Calculated properties

vanadium pentoxide (V2O5) (space group Cmmm, No. 65) / LAK / computed bandgap: 0.17 eV [expt.: V2O5 (layered bulk V2O5, Pmmn): optical gap = 2.35 eV (optical measurement from earlier literature)]